Calculated properties

Calculations on PtIr (R-3m, rhombohedral) (in the unit cell of PtCu) with DFT-PBEsol yield a computed band gap of 0.00 eV. With revPBE, we obtain for rutile SnO2 (P42/mnm) (+1% biaxial strain in the (001) plane) a computed band gap of 0.98 eV. Measurements on unstrained SnO2 (P42/mnm) find a band gap of 3.6 eV (bulk). Calculations on alpha-Bi2SeO5 ((100) biaxial strain, ε∥ = -4.5%, ε⊥ = 0) with DFT-HSE06 yield a computed band gap of 3.65 eV. With DFT (LDA), we obtain for HfSnSe4 (Cmmm, orthorhombic) (in the unit cell of TiSnSe4) a computed band gap of 0.00 eV. With DFT-r2SCAN, we obtain for SnGeCS (R3m, rhombohedral) a computed band gap of 0.00 eV. With PBE+D3(BJ), we obtain for AlIn5As6 (Cm, monoclinic) (uniaxial strain ε = -2% along [010]) a computed band gap of 0.00 eV. With HSE06@PBE, we obtain for In2GaAlO6 (Cm) a computed band gap of 3.13 eV. Calculations on Ba3SnS5 (I4/mcm) (+3% biaxial strain in the (001) plane, other dimensions held) with PBE+D3(BJ) yield a computed band gap of 1.54 eV. With DFT-HSE06, we obtain for titanium orthosilicate (Cmmm, orthorhombic) a computed band gap of 2.65 eV. With DFT-PBE, we obtain for MgZnO2 (R-3m, rhombohedral) a computed band gap of 2.90 eV. Experiment gives MgZnO2 (alloy, P63mc) a band gap of 4.5 eV (film). With DFT (LDA), we obtain for SnMgO2 (P4mm) a computed band gap of 1.48 eV. With revTPSS, we obtain for rock-salt HfN (Fm-3m) a computed band gap of 0.00 eV. In the lab, it shows a band gap of 0 eV (a metal, no gap). With DFT-HSE06, we obtain for TiBiO3 (R-3, rhombohedral) a computed band gap of 1.61 eV. Calculations on TaNbC2 (P4/mmm, tetragonal) (in the unit cell of TaNbN2) with TPSS yield a computed band gap of 0.00 eV. Calculations on 2H delafossite copper aluminum dioxide (-4.5% strain along the [0001] axis, no transverse cell relaxation) with GW (G0W0@PBE) yield a computed band gap of 3.30 eV. Calculations on YAlO3 (R-3c) with DFT-PBE yield a computed band gap of 5.06 eV. With DFT-PBEsol, we obtain for CdZn4S5 (R3m, rhombohedral) a computed band gap of 1.55 eV. In the lab, CdZn4S5 (alloy, F-43m) shows a band gap of 3.25 eV (film, 190 nm, optical absorption). Calculations on Janus SnSSe (P3m1, trigonal) (-1.6% biaxial strain parallel to (0001)) with GW (G0W0@PBE) yield a computed band gap of 1.30 eV. When SnSSe (alloy, P-3m1) is measured, the band gap is 1.59 eV (nanostructure, diffuse reflectance). With PBE+U, we obtain for delafossite AgAlO2 (R-3m) a computed band gap of 1.40 eV. In the lab, it shows a band gap of 3.2 eV (3-layer polytype, powder, diffuse reflectance). Calculations on ScBN2 (P-6m2, hexagonal) with DFT (LDA) yield a computed band gap of 0.00 eV. With DFT-PBE, we obtain for Ta2Al3C4 (P63/mmc, hexagonal) a computed band gap of 0.00 eV. Calculations on NiAs-type molybdenum mononitride (uniaxial strain ε = -4.5% along [1-100]) with DFT-PBEsol yield a computed band gap of 0.00 eV. Measurements on unstrained MoN (P63mc) find a band gap of 0 eV (a metal, no gap). With DFT-PBEsol, we obtain for YSc6N7 (R-3m) a computed band gap of 0.00 eV. With HSEsol, we obtain for La2ScTaO7 (Cmmm, orthorhombic) a computed band gap of 4.17 eV. With HSE06@PBE, we obtain for Cs6OBr4 (R-3c, rhombohedral) a computed band gap of 3.16 eV. With DFT-PBE, we obtain for Ag3Zn3Ga2 (Pmm2, orthorhombic) a computed band gap of 0.00 eV. With PBE0@PBE, we obtain for InGaAl2Sb4 (Pm, monoclinic) (uniaxial strain ε = -1% along [001]) a computed band gap of 1.41 eV. Calculations on pyrite ferrous disulfide (Pa-3, cubic) with GW (G0W0@PBEsol) (remark: doubtful: the step to a band edge, which was taken from another method's bands, may not hold here) yield a computed band gap of 0.00 eV. With WC, we obtain for Fe2Co2Pd3Ni (P2/m, monoclinic) (-1.6% biaxial strain parallel to (001)) a computed band gap of 0.00 eV. Calculations on InAl2As3 (Imm2, orthorhombic) with HSE06@PBE yield a computed band gap of 1.57 eV. Calculations on NbTaS2Se2 (P3m1, trigonal) with rev-vdW-DF2 yield a computed band gap of 0.00 eV. Calculations on rock-salt lithium bromide with GW (G0W0@PBE) yield a computed band gap of 7.17 eV. When it is measured, the band gap is 7.6 eV (NaCl structure).